{"formula": "CaPZn", "sg": "C2/m", "case": "(110) facet, 3.7 Å film", "xc": "HSEsol", "calculated bandgap energy [eV]": 1.1}
{"formula": "HfMgPt₂Sb₂", "sg": "I4̄2d", "xc": "HISS", "calculated bandgap energy [eV]": 0.4}
{"formula": "HfSSe₃Zr", "sg": "Cm", "case": "sheet, 2 layers", "xc": "mBEEF", "calculated bandgap energy [eV]": 1.0}
{"formula": "GePdRuSi", "sg": "Pmn2₁", "case": "(100) facet, 9.4 Å film", "xc": "HSE12", "calculated bandgap energy [eV]": 0.0}
{"formula": "O₂Ti-II", "sg": "Pbcn", "observed": "O2Ti (Pbcn): optical gap 3.18 eV (nanostructure, roughly, taken as an indirect gap, at an unstated temperature, by EELS and diffuse reflectance, on a nanocrystalline powder)", "xc": "r²SCAN", "calculated bandgap energy [eV]": 3.0}
{"formula": "Ag₃Cd₂CuGe₂Te₈", "sg": "C2", "xc": "HSE", "calculated bandgap energy [eV]": 0.5}
{"formula": "Fe2Co3Pt4", "sg": "C2/m", "case": "(001) surface, 15.0 Å film", "xc": "GGA-PBEsol", "calculated bandgap energy [eV]": 0.0}
{"formula": "BiLuO₄", "sg": "C2/c", "case": "(010) facet, 16.4 Å film", "xc": "HSE", "calculated bandgap energy [eV]": 2.3}
{"formula": "Se₂Te", "sg": "C2", "case": "sheet, 3 layers", "xc": "HSE06+D3", "calculated bandgap energy [eV]": 2.0}
{"formula": "Ag₄Pd₃", "sg": "Immm", "case": "(010) facet, 9.9 Å film", "xc": "HSE", "calculated bandgap energy [eV]": 0.0}
{"formula": "MgTe₂Zn", "sg": "Pna2₁", "case": "(010) facet, 8.9 Å film", "xc": "HISS", "calculated bandgap energy [eV]": 3.6}
{"formula": "Ca2PtAu", "sg": "Amm2", "xc": "HSE12s", "calculated bandgap energy [eV]": 0.0}
{"formula": "LaMg₂Pt", "sg": "Cmcm", "case": "(010) facet, 15.5 Å film", "xc": "rev-vdW-DF2", "calculated bandgap energy [eV]": 0.0}
{"formula": "Ag₂GeHgSTe₃", "sg": "Cm", "xc": "HSE", "calculated bandgap energy [eV]": 0.8}
{"formula": "CdMgS₂", "sg": "Pmmn", "case": "(010) facet, 15.9 Å film", "xc": "DFT-LDA", "calculated bandgap energy [eV]": 1.1}
{"formula": "AgNO3", "sg": "P21212", "case": "(001) surface, 20.4 Å film", "xc": "r²SCAN", "calculated bandgap energy [eV]": 2.4}